Calculated properties

PBEsol run on delafossite CuAlO2 (R-3m), +3% biaxial strain in the (10-10) plane finished: cell volume per atom = 10.4 Å3/atom; vs measured: unstrained CuAlO2 (R-3m): volume 10.04 Å³/atom (diffraction)
r2SCAN run on trigonal RbMgSbI6 (P312), at 2 GPa finished: cell volume per atom = 40.4 Å3/atom
TM run on tetragonal FeCo2PdN (P4/mmm) finished: cell volume per atom = 10.9 Å3/atom
LDA run on rhombohedral Zn3Ga2Se6 (R3), +2% uniaxial strain along [0001] finished: cell volume per atom = 22.7 Å3/atom
PET-OMAD-S (machine-learned potential) run on chalcopyrite AgGaS2 (I-42d) finished: cell volume per atom = 21.0 Å3/atom; vs measured: volume 21.30 Å³/atom (diffraction)
MACE-MPA-0 (machine-learned potential) run on Na2InSbIBr5 (P1) finished: cell volume per atom = 36.5 Å3/atom
LDA run on Zn4SSe3 (I-42m), +1% uniaxial strain along [001] finished: cell volume per atom = 21.5 Å3/atom
PBEsol run on orthorhombic MgAlIn2 (F222) finished: cell volume per atom = 21.8 Å3/atom
PBEsol run on tetragonal VRuGa (I4mm) finished: cell volume per atom = 13.3 Å3/atom
rMS-RPBEl run on trigonal Li3LuSc2Te6 (P-31m) finished: cell volume per atom = 27.1 Å3/atom
PBEsol run on InGaAlN3 (P63mc) finished: cell volume per atom = 12.4 Å3/atom
GFN1-xTB (tight binding) run on GaN (R3m), +1.6% biaxial strain in the (0001) plane finished: cell volume per atom = 13.2 Å3/atom; vs measured: unstrained GaN (P63mc): volume 11.52 Å³/atom (diffraction)
PET-MAD-S 1.6 (machine-learned potential) run on Sc3PS2 (C2/m) finished: cell volume per atom = 18.1 Å3/atom
PET-MAD-S 1.6 (machine-learned potential) run on rhombohedral Cs2Na2HgAs2 (R-3m) finished: cell volume per atom = 38.4 Å3/atom
r2SCAN run on orthorhombic Zr2Si3C5 (Imm2) finished: cell volume per atom = 11.7 Å3/atom
r2SCAN run on orthorhombic Pb3HgSTe3 (Amm2) finished: cell volume per atom = 33.3 Å3/atom